DFT results

| crystal | symmetry | system | lab value | theory | remark | result |
|---|---|---|---|---|---|---|
| monoclinic indium monoselenide | - | - | InSe (phase not stated): electron mass 0.143 m_e | LDA | doubtful | average electron effective mass 0.20 m_0 |
| trigonal platinum ditelluride (PtTe2) | P-3m1 | (11-20) face, 8.1 Å thick layer | - | PBEsol | doubtful | density of states within about 0.2 eV of the Fermi energy 0.664 states/eV per atom |
| hexagonal WHfN2 | P-6m2 | - | - | PET-OMAD-S (machine-learned potential) | - | single-crystal elastic constant C44 160.3 GPa; Poisson's ratio from the Hill-averaged bulk and shear moduli 0.235 |
| monoclinic AgS(010) surface | C2/c | 8.5 Å thick layer | - | PBE | doubtful: it includes the strain energy of another functional's geometry | surface energy per unit area 0.7 J/m² |
| orthorhombic W3VTi2N6 | Imm2 | - | - | LAK | doubtful | density of states within about 0.4 eV of the Fermi energy 0.200 states/eV per atom |
| orthorhombic AlVLi2O4(100) surface | Pmmn | 8.1 Å thick layer | - | PBEsol | - | maximum local spin moment 1.385 Bohr magnetons |
| Ta2Nb4AsP5 | Cm | neutral Nb vacancy (site 2 of 4), 36-atom cell, from the pure elements | - | PBE | doubtful: it includes the strain energy of another functional's geometry | E_f 4.3 eV |
| monoclinic ordered MgSn0.5Si0.5N2 | Pc | - | - | PBEsol | doubtful | directional harmonic mean hole mass ⟨1/m_h*⟩⁻¹ 1.308 m_0 |
| rhombohedral ordered Ga0.5Al0.5As0.5Sb0.5 | R3m | Zn_Al center, 1 out of 7 | - | PBEsol | - | substitution energy E_sub 0.5 eV |
| orthorhombic BiBa2SbO4Cl2 | Amm2 | V_Cl^× center (4-fold site), 30-atom simulation cell, with respect to the elemental phases | - | MACE-MPA-0+D3(BJ) (machine-learned potential) | - | E_f 3.1 eV |
| D011 nickel trialuminide | - | - | - | r2SCAN | - | density of states within about 0.4 eV of the Fermi energy 0.259 states/eV per atom |
| rhombohedral AuPt(10-10) surface | R-3m | 4.9 Å thick layer | - | PBEsol | - | surface energy per unit area 1.6 J/m² |
| tetragonal scandium tantalate (ScTaO4) | I-4m2 | F_O center (next to 1 Sc and 2 Ta), doped with 25% fluorine | - | LDA | doubtful | net spin magnetization integrated over the cell 0.118 Bohr magnetons; maximum local spin moment 0.036 Bohr magnetons |
| hexagonal Al2GaN3 | P63mc | - | Al2GaN3 (alloy, P63mc): band gap 4.87 eV (film, optical transmittance and reflectance) | revPBE | - | calculated maximum bandgap in the neighbourhood of the Fermi energy 3.042 eV; calculated gap between the highest occupied and lowest unoccupied levels 3.042 eV |
| rhombohedral ordered Sc0.8Ga0.2N | R-3m | V_Sc^× center (site 2 of 2), 40-site supercell | - | r2SCAN | doubtful: the moment doesn't fit the electron count, so bands are partly filled on this k-mesh | net spin magnetization integrated over the cell 1.156 Bohr magnetons; maximum local spin moment 0.216 Bohr magnetons |
| beta-cesium chloride(001) surface | - | 6.9 Å thick layer | - | LDA | doubtful: it includes the strain energy of another functional's geometry | surface energy per unit area 0.2 J/m² |
| In3AuSn | Cm | - | - | MACE-MPA-0 (machine-learned potential) | - | B_0 38 GPa |
| monoclinic ordered Al0.5In0.5N | Cm | - | Al0.5In0.5N (alloy, wurtzite, P63mc): optical gap 2.56 eV (film, sputtered on sapphire, degenerate n-type 10^20-10^21 cm-3, Burstein-Moss shifted) | PBE0@PBE | - | calculated maximum bandgap in the neighbourhood of the Fermi energy 2.929 eV; calculated gap between the highest occupied and lowest unoccupied levels 2.929 eV |
| orthorhombic Sn4Pt | Ccce | - | - | PBEsol | doubtful: it includes the strain energy of another functional's geometry | formation energy -0.3 eV atom⁻¹ |
| chromium(III) bromide (CrBr3) | - | two-dimensional (2D) nanosheet | - | PBEsol | - | formation energy -0.9 eV atom⁻¹ |
| orthorhombic ordered Hf0.25Zr0.25Ti0.5N | Cmmm | W_Hf center, 1 out of 4 | - | PBE | - | density of states within about 0.4 eV of the Fermi energy 0.434 states/eV per atom |
| monoclinic HfGeSi4N8 | Pm | - | - | GFN1-xTB (tight binding) | - | highest phonon frequency at q = 0 for the cell used in the calculation 988.7 cm^-1 |
| monoclinic SnGeSb2Te5(010) surface | Cm | 12.4 Å thick layer | - | PBE | - | EA 4.0 eV |
| tetragonal NiW2 | I4/mmm | - | - | PBEsol | - | density of states within about 0.2 eV of the Fermi energy 1.341 states/eV per atom; average Fermi velocity 2.121 10⁵ m/s |
| triclinic zinc metasilicate (ZnSiO3) | P-1 | V_O^× center (site 2 of 3), 30-site supercell | - | PBEsol | - | average outward movement of the atoms coordinating the defect site -0.159 Å; max. displacement of host atoms 0.549 Å |
| marcasite-type ruthenium diantimonide | - | Sb_i^× center, Sb-rich limit, 24-atom supercell | - | PBE | - | E_f 4.6 eV |
| cubic ordered Al0.25In0.75 | Pm-3m | - | - | LDA | doubtful: the cell and its end members may not have kept one structure | mixing enthalpy (reference states: Al and In, both in space group Fm-3m) 103.7 meV/atom |
| monoclinic ordered Sb2S1.5Se0.5Te | Pm | two-dimensional (2D) nanosheet, 3-layer slab | - | LDA | - | calculated bandgap 0.2 eV |
| orthorhombic PtHfSi2(010) surface | Pmc21 | 6.8 Å thick layer | - | MACE-MPA-0 (machine-learned potential) | - | surface energy per unit area 2.2 J/m² |
| monoclinic ordered In0.75Ga0.25Te0.5Se0.5(100) surface | C2 | 4.1 Å thick layer | - | PBEsol | - | calculated smallest valence-to-conduction band gap at the same k-point 1.383 eV |
| Ge5Si3C4 | Pm | Ga substituting for Ge (site 2 of 5), 20% Ga | - | PBE | - | density of states within about 0.4 eV of the Fermi energy 0.099 states/eV per atom |
| orthorhombic Al3As2Sb(010) surface | Imm2 | 18.8 Å thick layer | - | PBE+D3(BJ) | doubtful: it includes the strain energy of another functional's geometry | surface energy per unit area 0.9 J/m² |